## K2AlInO4 [P2/m, #10]
DD-RSH-CAM+SOC results
calculated direct gap E_g,dir: 6.381 eV

## Mg2ZnO3 [Immm], at 8 GPa
WC results
calculated direct gap E_g,dir: 3.925 eV

## PbClI [P3m1], on the lattice of CaClI
DFT (LDA) results
calculated direct gap E_g,dir: 2.381 eV

## Au2SbAsS4 [P1], -2% biaxial strain in the (010) plane
TASK results
calculated direct gap E_g,dir: 2.282 eV

## SnPtS2Se2 [Cm, #8]
rev-vdW-DF2 results
calculated direct gap E_g,dir: 0.996 eV

## KHg2BSe2S2 [Pmn21, #31], in the AgHg2BSe2S2 lattice
hybrid DFT (HSE06) results
calculated direct gap E_g,dir: 1.561 eV

## PbHg2S3 [Cc, #9]
DFT (r2SCAN) results
remark: doubtful: the cell's symmetry or starting geometry may have kept it from a lower structure
calculated direct gap E_g,dir: 1.624 eV

## Cs3RbAu2P2 [Pm], -1.5% biaxial strain in the (001) plane
r2SCAN-L results
calculated direct gap E_g,dir: 1.003 eV

## beta-InSe [P63/mmc, #194], uniaxial [1-100] strain of -1%
DD-r2SCANH results
calculated direct gap E_g,dir: 1.714 eV
experiment: InSe (P63/mmc): band gap = 1.34 eV (as the energy of the lowest free exciton, at 17 K, by optical absorption, on a single crystal)

## CaBiS3 [C2/m], on the lattice of CaBiSe3
hybrid DFT (HSE06) results
remark: doubtful: it relaxed to a cell whose proportions differ from the given one's by over 8%
calculated direct gap E_g,dir: 2.321 eV

## wolframite InNbO4
HSEsol+SOC results
calculated direct gap E_g,dir: 4.884 eV

## Y2CS [P63/mmc, #194]
hybrid DFT (HSE06) results
calculated direct gap E_g,dir: 0.974 eV
hole effective mass m_h* harmonically averaged over directions: 0.370 m0
polycrystalline shear modulus in the Voigt-Reuss-Hill approximation: 78.50 GPa
Young's modulus (Voigt–Reuss–Hill average): 190.8 GPa
C11: 218.3 GPa
C12: 62.14 GPa

## Hg3Zn2S5 [Imm2, #44]
B3LYP results
calculated direct gap E_g,dir: 1.489 eV

## In5GaAl2O12 [P1, #1], +3% isotropic strain within the (100) plane
hybrid DFT (HSE06) results
calculated direct gap E_g,dir: 3.388 eV

## ZrS2 [P63mc, #186]
DD-r2SCANH results
calculated direct gap E_g,dir: 2.627 eV

## Y2In2Se5S [Cm], -3% uniaxial strain along [001]
DD-RSH-CAM results
calculated direct gap E_g,dir: 1.480 eV

## Al6P5As [C222, #21]
LAK results
calculated direct gap E_g,dir: 2.306 eV

## In2AlGaS6 [P1, #1], in the In2AlGaSe6 lattice
PBEsol+D3(BJ) results
calculated direct gap E_g,dir: 1.587 eV

## KMgRhCl6 [P312, #149]
DFT (LDA) results
calculated direct gap E_g,dir: 1.784 eV

## Ag3TaS2Te2 [C2]
hybrid DFT (HSE06) results
calculated direct gap E_g,dir: 1.500 eV
hole effective mass m_h* harmonically averaged over directions: 0.720 m0

## Sr2PtO4 [Cmmm, #65], in the Ca2PtO4 lattice
hybrid DFT (HSE06) results
calculated direct gap E_g,dir: 2.903 eV

## SnSc2Se4 [R-3m, #166]
GW (G0W0 from r2SCAN) results
calculated direct gap E_g,dir: 1.894 eV

## RbPN2 [Fd-3m, #227]
DFT (LDA) results
calculated direct gap E_g,dir: 2.999 eV

## NaCl-type SrO, uniaxial [111] strain of -0.8%
hybrid DFT (HSE06) results
calculated direct gap E_g,dir: 4.878 eV
experiment: unstrained SrO (NaCl type, Fm-3m): smallest direct gap = 5.79 eV (single crystal, 2 K, direct gap at X point)